Computed values

compound, symmetry, experiment, functional, remark, enthalpy of formation [eV atom⁻¹]
orthorhombic BaSi2, Pnma, formation enthalpy = -36.6 kcal/mol (298 K), DFT (PBEsol), -, -0.40
Ba2CuAuO4, "C2/m, monoclinic", -, HSE06 hybrid DFT, -, -1.51
Mg3ZnSi2O8, "Cm, monoclinic", -, HSE06 hybrid DFT, -, -2.52
CsInI2, "C2/c, monoclinic", -, DFT-LDA, doubtful: it relaxed to a cell whose proportions differ from the given one's by over 8%, -1.26
CsRbLi2I4, "Imm2, orthorhombic", -, r2SCAN meta-GGA, -, -1.69
ScAgNiSn, F-43m, -, MS2, -, -0.41
BaSrTa2O6, "P4/mmm, tetragonal", -, r2SCAN meta-GGA, -, -3.13
Sr3CaCu2, "P4/mmm, tetragonal", -, BEEF-vdW, -, -0.04
YZn3, Pm-3m, "YZn3 (Pnma): formation enthalpy = -160 kJ/mol, or -0.41 eV per atom (give or take 0.02, extrapolated from higher temperatures, at 298 K, from the vapour pressure of zinc)", r2SCAN meta-GGA, -, -0.21
TiCu2Zn, "Fm-3m, cubic", -, r2SCAN-L, -, -0.16
TaNb3P3N, "Cm, monoclinic", -, HSE06 hybrid DFT, -, -1.02
Ba2SrSc, Pmmm, -, PET-MAD-S 1.6 (machine-learned potential), -, 0.34
CsKLi2ZrTe4, P2, -, DFT (PBEsol), -, -1.00
Ca2BeSbBi, "Cmc21, orthorhombic", -, MS-B86bl, doubtful: it includes the strain energy of another functional's geometry, -0.59
BaMo2O4, "Cmcm, orthorhombic", -, r2SCAN+D3(BJ), -, -2.06
Cd4SSeTe2, "Pmm2, orthorhombic", -, HSE06 hybrid DFT, -, -0.48